First-principles data

When CaSnZn (P6₃mc, no. 186) (at 0.5 GPa) is calculated with hybrid DFT (HSE06), the frequency of the lowest Γ-point optical mode (negative values denote imaginary frequencies) is 90.48 cm-1.

We ran DFT (PBEsol) on SrAlZn2Si2 (P-3m1) and found that its mass per unit volume is 4.484 g/cc, its mean NN distance is 2.653 angstrom, its a-axis lattice constant is 4.288 angstrom, its length of lattice vector c is 7.010 angstrom and its average Al-site bond length (12 nearest neighbors) is 2.825 angstrom.

We ran DFT (PBEsol) on ordered Rb₀.₅K₁.₅NaSb (P3m1, no. 156) and found that its frequency of the lowest Γ-point optical mode (negative values denote imaginary frequencies) is 39.33 cm-1.

When Lu₃MgN (Pm-3m, no. 221) is calculated with PET-OMAD-S (machine-learned potential) (remark: without LO-TO splitting), the highest phonon wavenumber at q = 0 (without LO–TO splitting) is 388 cm-1.

We ran HSE06+D3 on ClGaS (P2₁/m, no. 11) and found that its volume is 25.9 Å3/atom.

We ran HISS on Ca₃La₂ (C2/m, no. 12) and found that its density of states N(E) averaged over approximately EF ± 0.4 eV is 0.995 states/eV per atom.

When Au2In3Sb (P-4m2) is calculated with PET-OMat-S (machine-learned potential), the volume is 25.3 Å3/atom.

When α′-CoFe is calculated with hybrid DFT (HSE06), the magnetization M is 2.49 μB/atom. In experiments on CoFe (Pm-3m), the saturation moment per atom is 2.42 μB (magnetization).

We ran DFT (PBEsol) on LaPtCu4 (F-43m) and found that its unscreened plasma energy averaged over polarisation directions is 4.189 eV, its (ρλ)_avg over directions is 12.37 10⁻¹⁶ Ω m², its polycrystalline Poisson's ratio ν (Hill average) is 0.346, its longitudinal sound velocity vl (polycrystalline) is 4.239 km/s, its shear sound speed (polycrystalline) is 2.054 km/s and its Debye characteristic temperature from elastic data is 279.3 K.

We ran DFT (PBEsol) on BrCs₂IK₂O (I4mm, no. 107) and found that its volume is 37.0 Å3/atom.

When YGa3O6 (R3) is calculated with HSE06+BSE, the n at 589 nm including e–h interaction is 2.143.

We ran hybrid DFT (HSE06) on HfPtSe₆Zr (P3m1, no. 156) (+1% biaxial strain in the (0001) plane, other dimensions held) and found that its calculated smallest direct gap is 1.376 eV.

When ordered CaCuSb₀.₂₅As₀.₇₅ (I4mm, no. 107) (at 20 GPa) is calculated with OFR2, the calculated band gap is 0.00 eV.

When Ni₂ScTi (P4/mmm, no. 123) is calculated with PBEsol+DMFT, the maximum PM-phase persistent d-shell moment is 0.141 μ_B, the maximum short-time (τ = 0) d-shell moment is 1.632 μ_B and the quasiparticle mass enhancement 1/Z is 1.193.

We ran SevenNet-l3i5 (machine-learned potential) on O₆Sn₂Ti (P-31m, no. 162) (remark: without LO-TO splitting) and found that its highest phonon wavenumber at q = 0 (without LO–TO splitting) is 664 cm-1.

We ran r²SCAN+rVV10 on ordered In₀.₂₅Al₀.₇₅P₀.₂₅Sb₀.₇₅ (Pmm2, no. 25) (remark: doubtful: it includes the strain energy of another functional's geometry) and found that its ΔHf is -0.27 eV/atom.